{"formula": "LiNbO3-type ZnGeO3", "case": "-1% biaxial strain parallel to (10-10)", "xc": "DFT-LDA", "hole mass (harmonic mean over directions) [m_e]": 2.587, "energy relative to the unstrained cell [meV/atom]": 2.299, "mean in-plane stress, positive in tension [GPa]": -4.007}
{"formula": "Cs3As5O9", "sg": "P31m, #157", "xc": "DFT-LDA", "hole mass (harmonic mean over directions) [m_e]": 1.723}
{"formula": "ordered Ba0.5Sr0.5HfO3", "sg": "P4/mmm, #123", "xc": "CHGNet 0.3.0 (machine-learned potential)", "volume [Å³ per atom]": 14.6}
{"formula": "BiGaSe2Te", "sg": "P3m1, #156", "xc": "DFT-LDA", "formation energy [eV per atom]": -0.27}
{"formula": "nickeline (NiAs)", "sg": "P63/mmc", "case": "-2.4% biaxial strain in the (0001) plane, other dimensions held", "xc": "DFT (PBE)", "density of states within about 0.2 eV of the Fermi level [states/eV per atom]": 0.524, "energy relative to the unstrained cell [meV/atom]": 17.17, "mean in-plane stress, positive in tension [GPa]": -8.419}
{"formula": "ordered GaP0.5As0.5", "sg": "Pmn2_1, #31", "xc": "rev-vdW-DF2", "calculated band gap [eV]": 0.62, "experiment": "GaP0.5As0.5 (alloy, F-43m): band gap 2.0 eV (300 K)"}
{"formula": "TiSi3O8", "sg": "P3m1, #156", "case": "+4.5% equibiaxial strain in (10-10), other strain components zero", "xc": "DFT (PBEsol)", "calculated band gap [eV]": 3.74}
{"formula": "ordered Ba0.5Ca0.5Hf0.5Zr0.5O3", "sg": "I-4, #82", "xc": "MACE-MPA-0 (machine-learned potential)", "volume [Å³ per atom]": 14.2}
{"formula": "In3GaSe4", "sg": "P3m1", "case": "+1% uniaxial strain along [0001], other dimensions held", "xc": "PBE+D3", "electron effective mass [electron masses]": 0.08}
{"formula": "rock salt TiN", "sg": "Fm-3m, #225", "xc": "DFT (PBE)", "bulk modulus [GPa]": 279, "experiment": "bulk modulus 318 GPa (rock-salt)"}
{"formula": "Th2SbN2", "sg": "I4/mmm, #139", "case": "-3% biaxial strain parallel to (001)", "xc": "r2SCAN meta-GGA", "lattice constant a [Å]": 3.930, "lattice constant c [Å]": 14.23, "density [g/cm³]": 9.275, "mean distance to the nearest neighbour [Å]": 2.573, "shortest distance from Sb to its first shell of neighbours [Å]": 3.639, "longest distance from Sb to its first shell of neighbours [Å]": 4.064, "experiment": "unstrained Th2SbN2 ((Na,Bi)2O2Cl type, I4/mmm): a = 4.049, c = 13.57 Å; unstrained Th2SbN2 (U2N2Sb type, I4/mmm): density 9.17 g/cm³ (X-ray density)"}
{"formula": "ScGaAlN3", "sg": "Imm2, #44", "xc": "DFT-LDA", "hole mass (harmonic mean over directions) [m_e]": 0.518}
{"formula": "ordered Hf0.5Zr0.5NbSe4", "case": "two-dimensional crystal", "xc": "DFT (PBE)", "work function [eV]": 5.02}
{"formula": "CaCl2", "case": "two-dimensional crystal, biaxially strained in plane by -1.2%", "xc": "DFT-LDA", "ionization energy [eV]": 8.42}
{"formula": "In4YSc3N8", "sg": "P3m1", "xc": "PET-OMat-S (machine-learned potential)", "lowest optical phonon at the zone centre (negative if imaginary) [cm⁻¹]": 36.55}
{"formula": "w-BN", "sg": "P63mc", "case": "+0.5% biaxial strain in the (10-10) plane", "xc": "PET-OMat-S (machine-learned potential)", "energy relative to the unstrained cell [meV/atom]": 0.900, "mean in-plane stress, positive in tension [GPa]": 4.766}
{"formula": "ordered Na0.5Li0.5BO2", "sg": "I-4, #82", "case": "-3.6% strain along the [110] axis, no transverse cell relaxation", "xc": "SCAN", "hole mass (harmonic mean over directions) [m_e]": 3.823}
{"formula": "In4GaP3Sb2", "sg": "R3m", "case": "-3% biaxial strain in the (11-20) plane", "xc": "SevenNet-0 (machine-learned potential)", "energy relative to the unstrained cell [meV/atom]": 11.25, "mean in-plane stress, positive in tension [GPa]": -1.947}
{"formula": "VAg3", "sg": "Pm-3m", "xc": "MACE-MPA-0 (machine-learned potential)", "volume [Å³ per atom]": 17.7}
{"formula": "Ca3FeF8", "sg": "Cmcm, #63", "xc": "PBE+U", "lattice constant a [Å]": 7.033, "lattice constant b [Å]": 14.54, "lattice constant c [Å]": 7.203}
{"formula": "BiSbSe3", "case": "two-dimensional crystal, biaxially strained in plane by +1.5%", "xc": "DFT (PBE)", "hole mass (harmonic mean over directions) [m_e]": 0.980}
{"formula": "TaWMo4P6", "sg": "Pmm2", "case": "-1.6% biaxial strain in the (010) plane", "xc": "PET-MAD-S 1.6 (machine-learned potential)", "volume [Å³ per atom]": 14.3}
{"formula": "MgLa6In", "sg": "P4/mmm, #123", "case": "lattice parameters set to MgLa6Al values", "xc": "DFT (PBEsol)", "mean distance to the nearest neighbour [Å]": 3.486, "mean distance from the In site to its 12 nearest neighbours [Å]": 3.487}
{"formula": "TiSnTeSSe2", "case": "two-dimensional crystal, biaxially strained in plane by +2%", "xc": "DFT (PBEsol)", "electron affinity [eV]": 5.58}
{"formula": "YScGaN3", "sg": "Imm2, #44", "xc": "PET-OMat-S (machine-learned potential)", "volume [Å³ per atom]": 12.2}
{"formula": "LaNiSnH2", "sg": "P6_3/mmc, #194", "case": "+3% strain along the [0001] axis, no transverse cell relaxation", "xc": "DFT (PBE)", "mean distance to the nearest neighbour [Å]": 2.004, "shortest distance from H to its first shell of neighbours [Å]": 1.602, "longest distance from H to its first shell of neighbours [Å]": 1.602}
{"formula": "SnGeSe2", "sg": "Pmn21", "xc": "rVV10", "lowest optical phonon at the zone centre (negative if imaginary) [cm⁻¹]": 25.11}
{"formula": "In4Ga3P2As5", "sg": "R3m, #160", "case": "-1.2% biaxial strain parallel to (0001)", "xc": "DFT (PBE)", "strain normal to the (0001) plane [%]": 0.623}
{"formula": "ordered SnS0.25Se0.75", "sg": "Pm, #6", "xc": "GLLB-SC", "hole mass (harmonic mean over directions) [m_e]": 0.390}
{"formula": "ZnHgSSe", "sg": "P3m1", "case": "at 1.5 GPa", "xc": "HSE06@PBE", "calculated band gap [eV]": 1.25}
{"formula": "KLaSn2O6", "sg": "P4/mmm, #123", "case": "+0.8% biaxial strain parallel to (001)", "xc": "MACE-MPA-0 (machine-learned potential)", "volume [Å³ per atom]": 14.0}
{"formula": "CsC8", "sg": "Fddd, #70", "xc": "DFT (PBE)", "formation energy [eV per atom]": -0.17, "experiment": "CsC8 (phase not stated): formation enthalpy -84.5 kJ/mol (from graphite and excess metal)"}